Computed values

SrLaPd6Au4 in Immm, orthorhombic
functional: MACE-MPA-0 (machine-learned potential)
min. optical phonon freq. at Γ (imag. as negative): -29.86 cm^-1

Pd2Si in P-62m
functional: DFT (r2SCAN)
D_calc: 9.455 g/cm³
average nearest-neighbour interatomic distance: 2.461 Å
a-axis lattice constant: 6.477 Å
unit-cell edge length c: 3.493 Å
mean distance between the Pd site and its first-shell neighbors: 2.734 Å
expt.: density 9.6 g/cm³, a = 6.49, c = 3.45 Å (C22 type)

perovskite-type LaRh3B
functional: hybrid DFT (HSE06)
mean atomic volume: 15.2 Å³/atom
expt.: volume 15.42 Å³/atom (diffraction)

RhCo3Al4 in P4/mmm, tetragonal
functional: DFT (PBEsol)
bulk modulus B0: 198 GPa

SrPdF6 in Fm-3m, cubic
functional: HSE12s
mean atomic volume: 19.6 Å³/atom

SrAg2Se2 in R-3m, rhombohedral
functional: SevenNet-0 (machine-learned potential)
E_form: -0.81 eV atom⁻¹

TiIrP in F-43m
functional: PET-OMAD-S (machine-learned potential)
bulk modulus B0: 185 GPa

SrClBr in R-3m, rhombohedral, (11-20)-plane biaxial strain: +1%
functional: r2SCAN+D3(BJ)-ATM
calculated direct band gap: 5.442 eV

BaMgC4 in Cmmm, orthorhombic
functional: HSE06+BSE
binding energy Eb of the lowest-energy direct exciton: 0.620 eV
optical gap (lowest bright exciton): 2.999 eV
n(589 nm) with excitonic effects: 1.981

Rb6Cl2I3Br in C2
functional: DFT (PBEsol)
static relative permittivity: 7.0

RbNaPH in P3m1, trigonal
functional: hybrid DFT (HSE06)
average electron effective mass: 0.29 m_e

ordered Ge0.5Si0.5O2 in Cmmm, orthorhombic, under biaxial strain of -3% in the (001) plane, other dimensions fixed
functional: DFT (r2SCAN)
elastic strain energy: 33.50 meV/atom
average in-plane stress (tensile positive): -21.95 GPa